Computed values

Q: What does hybrid DFT (HSE06) give for Ta3SiC in Cmcm?
A: The calculated band gap is 0.00 eV.

Q: What does MACE-MPA-0 (machine-learned potential) give for L12 YPd3?
A: The volume is 18.1 Å³ per atom.
When YPd3 (Pm-3m) is measured, the volume is 16.74 Å³/atom (diffraction).

Task: estimate the DFT-PBEsol result for Pt2PdFe9 in P4/mmm (-1.5% uniaxial strain along [001]).
Answer: volume 12.4 Å³ per atom

Q: What does PET-OMat-S (machine-learned potential) give for ScSb in P4/mmm?
A: The lowest optical phonon at the zone centre (negative if imaginary) is 96.42 cm⁻¹.

Q: What does SOGGA give for Zr6C in P-31m, #162?
A: The formation energy is -0.22 eV per atom.

Q: What does DFT-PBEsol give for Ti3Pd3GeSi2 in Imm2?
A: The calculated band gap is 0.77 eV.

Q: What does DFT-PBEsol give for Rh2BiAsS2 in P21?
A: The electron effective mass is 0.61 electron masses.

Task: estimate the DFT (r2SCAN) result for Ni3PtCu3 in R3m, #160 (remark: doubtful: it includes the strain energy of another functional's geometry).
Answer: formation energy 0.05 eV per atom

Q: What does DFT (r2SCAN) give for TiNbAl6 in Cmme, #67?
A: The volume is 15.7 Å³ per atom.

Q: What does DFT (r2SCAN) give for gold (Au) (-2.4% uniaxial strain along [110])?
A: The volume is 17.5 Å³ per atom.
Experimentally, unstrained Au (Fm-3m) has a volume of 16.96 Å³/atom (diffraction).

Task: estimate the DFT-PBEsol result for La3Fe2N6 in I4/mmm, #139 (on the lattice of La3V2N6).
Answer: magnetic moment 0.46 μB per atom

Task: estimate the RPA@r2SCAN result for Zn2PtO4 in Imma, #74 (Imma order with 46% unlike pairs).
Answer: energy relative to the Cmmm order 239.2 meV/atom